Simulation summary

compound	symmetry	system	method	remark	result	observed
orthorhombic BiSeBr	Pnma	on the lattice of BiSeI	DFT (LDA)	-	CBM effective mass 0.29 m0	-
orthorhombic LiFeF3 (lithium iron fluoride)	Cmc2_1	-	DFT (LDA)	-	V/N 9.8 Å³ per atom	-
B2 ZnEr	Pm-3m	-	DFT-r2SCAN	-	magnetic moment per atom 1.44 μ_B/atom	-
HfZrO4	P-421m	-	DFT-PBEsol	without LO-TO splitting	highest phonon wavenumber at q = 0 (without LO–TO splitting) 784 cm⁻¹	-
cubic PbRuO3 (lead ruthenium oxide)	Pm-3m	at 7.5 GPa	RPBE	-	magnetic moment per atom 0.31 μ_B/atom	-
Al3GaN4	Pm-3m	-	MACE-MPA-0+D3(BJ) (machine-learned potential)	-	V/N 8.5 Å³ per atom	-
Rb5AgTe3	P-62m	at 1 GPa	GLLB-SC	doubtful	direction-averaged hole mass m_h (harmonic mean) 3.001 m0	-
tetragonal ordered Sr0.5Ba0.5TiO3	P4/mmm	-	DFT-PBE	-	mass density 5.462 g/cm^3; average nearest-neighbor distance 2.146 Å; lattice parameter a 3.987 Å; unit-cell parameter c 7.970 Å; average nearest-neighbor distance at the 6-coordinate Ti site 1.993 Å	-
triclinic CoCu4 intermetallic	P-1	-	DFT-PBE	-	mean density of states in a window of roughly ±0.4 eV centred on E_F 0.764 states/eV per atom; largest local magnetic moment (spin contribution) 1.423 μB	-
rhombohedral Sc6YN7 (scandium yttrium nitride)	R-3m	-	PET-OMAD-S (machine-learned potential)	-	ΔE_f -2.05 eV atom⁻¹	-
KAu5	P6/mmm	-	MACE-MPA-0 (machine-learned potential)	-	V/N 22.3 Å³ per atom	volume 20.75 Å³/atom (diffraction)
hexagonal ScIn2AlO6 (scandium indium aluminum oxide)	P-6m2	-	DFT-r2SCAN	-	G_VRH 76.58 GPa; isotropic Young's modulus in the Voigt–Reuss–Hill (VRH) scheme 202.1 GPa; stiffness matrix element C11 287.6 GPa; stiffness matrix element C12 166.8 GPa; stiffness matrix element C13 119.9 GPa	-